Task: estimate the vdW-DF-cx result for Os in P63/mmc.
Answer: K0 430 GPa
Measurements on it find a bulk modulus of 375 GPa (hcp, 298 K, adiabatic).

Task: estimate the MS2 result for perovskite CaSnO3.
Answer: lattice constant a 5.715 Å, unit-cell parameter b 7.928 Å and lattice constant c 5.536 Å
As measured, it has a = 3.92 Å (perovskite, cubic or pseudocubic perovskite cell, on the paper's own axes).

Task: estimate the rev-vdW-DF2 result for NASICON-type RbTi2(PO4)3.
Answer: isotropic modulus of rigidity 57.6 GPa, Young's modulus (isotropic average) 149 GPa, Poisson's ratio (polycrystalline average) 0.289, stiffness matrix element C11 163 GPa, stiffness matrix element C12 66.0 GPa and stiffness matrix element C13 102 GPa

Q: What does LDA give for Ni3 Sn4 in C2/m, monoclinic?
A: The stiffness matrix element C33 is 202 GPa, the stiffness matrix element C44 is 73.5 GPa and the stiffness matrix element C66 is 55.9 GPa.

Task: estimate the revPBE+D3 result for Cl1 In1 S4 Sb2 in C2/m, monoclinic.
Answer: lattice constant a 19.465 Å, unit-cell parameter b 3.836 Å, lattice constant c 11.217 Å and ∠(a, c) 117.67 °
When it is measured, a = 19.877, b = 3.852, c = 11.484 Å (293 K, X-ray diffraction, on the paper's own axes).

Task: estimate the HSE06 result for orthorhombic SiP (after r2SCAN+rVV10 structural relaxation).
Answer: computed E_gap 1.9 eV
In the lab, SiP (Cmc21) shows a band gap of 1.71 eV.

Q: What does HSE06+D3 give for Ba1 F4 Zn1 in Cmc21, orthorhombic?
A: The electronic part of the relative permittivity (εel) is 2.32.

Task: estimate the G₀W₀@r²SCAN result for orthorhombic SrHfO3 in Pnma, orthorhombic (based on the r2SCAN crystal structure).
Answer: computed E_gap 6.6 eV
In experiments on SrHfO3 (Pnma), the band gap is 6.1 eV (film, spectroscopic ellipsometry).

Task: estimate the r²SCANh result for Ag in Fm-3m, cubic.
Answer: K0 100 GPa
Experiment gives Ag (Fm-3m) a bulk modulus of 105 GPa (adiabatic).

Task: estimate the HSEsol result for monoclinic ZrO2.
Answer: K0 199 GPa
In experiments on it, the bulk modulus is 210 GPa (ZrO2 type, 7-coordinated).

Task: estimate the BEEF-vdW result for antifluorite Li2Te in Fm-3m, cubic.
Answer: computed E_gap 2.7 eV

Task: estimate the r²SCAN0 result for I1 Sb1 Se1 in Pnma, orthorhombic (remark: the highest polar mode's).
Answer: zone-center TO phonon frequency 237 cm^-1